Simulation summary

## ordered GaSe₀.₅S₀.₅ in P3m1, no. 156
PBE+D3(BJ) results
calculated Eg^dir: 1.076 eV

## 1T-stannic selenide in P-3m1, no. 164, +1.5% uniaxial deformation along [1-100]
GW (G0W0@PBE) results
calculated Eg^dir: 1.151 eV
experiment: unstrained SnSe2 (CdI2 type (C6), P-3m1): smallest direct gap = 1.62 eV (direct transition, optical absorption)

## Ca₂Mg₄AsBi₃ in Cm, no. 8, -1.2% uniaxial deformation along [001]
SCAN results
calculated Eg^dir: 0.698 eV

## tungstic oxide (WO₃) in Cmcm, no. 63, +3.6% uniaxial deformation along [001]
PBE0@PBE results
calculated Eg^dir: 3.305 eV
experiment: unstrained WO3 (P21/c): smallest direct gap = 3.5 eV (direct optical gap, photoelectrochemical)

## ScBN₂ in P3m1, no. 156, keeping the AlBN₂ lattice
DFT (LDA) results
calculated Eg^dir: 1.587 eV

## Ge₂SbAsSe₅ in P3m1, no. 156
HSE06@PBE results
calculated Eg^dir: 0.380 eV

## Hf2ZrSnO8 in Amm2
HSE06@PBE results
calculated Eg^dir: 4.604 eV

## anhydrous calcium sulfate (CaSO₄) in F-43m, no. 216
DFT-HSE06 results
calculated Eg^dir: 6.545 eV

## cubic yttrium(III) oxide in Ia-3, no. 206, +1.2% equibiaxial strain in (001)
DFT-r2SCAN results
calculated Eg^dir: 4.598 eV
experiment: unstrained Y2O3 (bixbyite, Ia-3): band gap = 5.5 eV

## InGaAlN3 in P3m1
PW91 results
calculated Eg^dir: 0.589 eV

## InGa₂B₃N₆ in R3, no. 146, pressurized to 3 GPa
mBJ results
calculated Eg^dir: 3.254 eV

## gallium monophosphide (GaP) in P6₃mc, no. 186, keeping the InP lattice
HSE03 results
calculated Eg^dir: 0.384 eV
experiment: unstrained GaP (F-43m): smallest direct gap = 2.78 eV (298 K, at zone centre)